PBE run on MgZr2TiBi2 [Immm], (100) surface, 4.2 Å film finished: density of electronic states g(E) within roughly 0.2 eV on either side of the Fermi level = 1.220 states/eV per atom
MACE-MPA-0 (machine-learned potential) run on NaSn2As2(11-20) surface [R-3m], film 4.1 angstroms in thickness finished: surface energy σ = 0.39 J m-2
PBE run on W2Mo3 [C2/m] finished: density of electronic states g(E) within roughly 0.2 eV on either side of the Fermi level = 0.547 states/eV per atom
PBE run on Be3ZnSTeSe2(010) surface [Cm], film 15.2 angstroms in thickness finished: surface energy σ = 0.56 J m-2
rev-vdW-DF2 run on Mo4S2SeTe5 [Pm], neutral tellurium vacancy (site 4 of 5), 24-atom cell, μ_i = μ_i(pure element) finished: defect formation energy = 2.39 eV
PBE run on TiO2(001) surface [Pnma], film 4.5 angstroms in thickness finished: mean NN distance = 1.866 Å, slab thickness d between the centres of the outermost atoms = 3.204 Å, closest atom–atom distance = 1.813 Å
PBEsol run on CrMoCN [P-6m2], O substituting for C, 1 in 8 finished: a = 2.766 Å, unit-cell edge length c = 10.85 Å, ⟨d_NN⟩ (dopant site, 6-fold coordination) = 2.123 Å, atomic volume change ΔΩ/Ω_0 = -0.030 %
PBE run on CoAgAl2(110) surface [P4/mmm], film 4.1 angstroms in thickness finished: density of electronic states g(E) within roughly 0.2 eV on either side of the Fermi level = 0.634 states/eV per atom, maximum local spin moment = 0.670 μB
PBEsol run on SrHBr [P4/nmm] finished: volume = 20.8 Å³ per atom; vs experimental value: volume = 21.99 Å³/atom (diffraction)
HSE06 run on rock-salt LiCl finished: calculated E_g = 7.75 eV; vs experimental value: band gap = 9.4 eV
PBEsol run on LaSi2NbO8 [I-4m2] finished: K_0 = 186 GPa
PBEsol run on TiNbC2 [R-3m], (11-20) surface, 9.3 Å film finished: density of electronic states g(E) within roughly 0.2 eV on either side of the Fermi level = 0.365 states/eV per atom
PBE run on ZrTiVN3 [P3m1], neutral nitrogen vacancy (next to 3 Ti and 3 V), 24 atoms per supercell finished: mean outward relaxation of the nearest neighbours around the defect = 0.080 Å, maximum change in position of a host atom = 0.098 Å
rev-vdW-DF2 run on NbW2ReS8 [Pmm2] finished: ΔH_f = -0.91 eV/atom
HSEsol run on Al5P3As2(100) surface [Imm2], film 3.9 angstroms in thickness finished: electron affinity χ = 3.58 eV
HSE06@PBE run on GaAlB4As6 [Cm] finished: calculated E_g = 0.99 eV
PET-OMat-S (machine-learned potential) run on Cd4SSeTe2 [R3m] finished: G_H = 14.47 GPa, VRH Young's modulus = 38.74 GPa, C11 = 63.13 GPa, C12 = 29.77 GPa, C13 = 26.56 GPa, C33 = 69.00 GPa
PBEsol run on AgPAsI [Pmm2] finished: volume = 23.0 Å³ per atom
optB88-vdW run on FeSbO4 [Cmmm], neutral O vacancy (next to 2 Fe and 1 Sb), 24-atom cell, from the pure elements (remark: doubtful: it includes the strain energy of another functional's geometry) finished: defect formation energy = 2.13 eV
r2SCAN run on Ga2AsSb [P3m1] finished: density of electronic states g(E) within roughly 0.4 eV on either side of the Fermi level = 0.035 states/eV per atom
PBEsol run on Co3Al4(110) surface [C2/m], film 10.9 angstroms in thickness finished: vacuum work function = 4.45 eV
PBE run on AlB2-type YB2, carbon atom occupying a boron lattice site, -1% (0001) epitaxial strain, dopant fraction 1/16 finished: a = 3.263 Å, unit-cell edge length c = 3.868 Å, ⟨d_NN⟩ (dopant site, 3-fold coordination) = 1.857 Å, atomic volume change ΔΩ/Ω_0 = -0.171 %
PBEsol run on AuAgAl [R3m], (11-20) surface, 5.9 Å film finished: vacuum work function = 4.38 eV
PBEsol run on GaAl7As8 [C2/m], neutral interstitial aluminum, 32-atom cell, μ_i = μ_i(pure element) finished: defect formation energy = 0.96 eV